First-principles data

1. α-cristobalite silicon(IV) oxide (space group P41212), uniaxial strain ε = -1.2% along [100]: PBEsol lowest optical-branch frequency at the BZ center (negative for an imaginary mode) 40.53 cm-1, ε∞ (isotropic average) 2.272, direction-averaged n(0) 1.507; vs experimental value: unstrained SiO2 (P41212): electronic permittivity 2.21 (in the basal plane); unstrained SiO2 (cristobalite, P41212): refractive index 1.48 (average index)
2. Zn3SeTe2 (space group Cmc21), biaxial ε∥ = +3%, (001) plane: Stillinger-Weber (force field) E_strained − E_unstrained 16.72 meV/atom, average in-plane stress (tensile positive) 3.269 GPa